Calculations on Y₂MgO₄ (space group P4/mmm, no. 123) with r2SCAN yield a ρ of 4.63 g/cm3, a decomposition energy (negative if stable) of 326 meV/atom and an atomisation energy per atom of 6.33 eV per atom.
Calculations on Ti₃Cr₃GaGe₂ (space group P6̄, no. 174) with r2SCAN yield a bulk modulus B of 97 GPa.
With r2SCAN, we obtain for Co₆B (space group P2/c, no. 13) a maximum local magnetic moment of 2.01 μB, a Js of 1.69 T, an absolute spin polarisation at the Fermi level of 57 % and a magnetic energy difference ΔE = E_other − EFM (lowest-energy other order) of 6 meV per magnetic atom.
With r²SCAN+rVV10, we obtain for a 1T-MoS₂(0001) slab a surface formation energy of 0.2 J/m^2.
With r2SCAN, we obtain for LaNiO₃ (space group R3̄c, no. 167) a volume per atom of 11 Å3/atom. Experiment gives it a volume of 11.25 Å³/atom (diffraction).
With r2SCAN, we obtain for Ru₂CuSn (space group P6₃/mmc, no. 194) a magnetization M of 0.0 μB per atom.
Calculations on Ag₃InGeO₅ (space group Cmcm, no. 63) with r2SCAN yield a volume per atom of 14 Å3/atom.
With r²SCAN+DMFT at 600 K with a fixed double counting, paramagnetic, we obtain for HfFe₃As₄ (space group Pm, no. 6) (double counting: fixed, bands: r2scan, kelvin: 600) an Eg (DMFT, paramagnetic) of 0.0 eV, a largest persistent on-site moment along one axis in the paramagnetic DMFT solution of 1.14 μB and a highest DMFT-calculated instantaneous local moment along the quantization axis of 2.02 μB.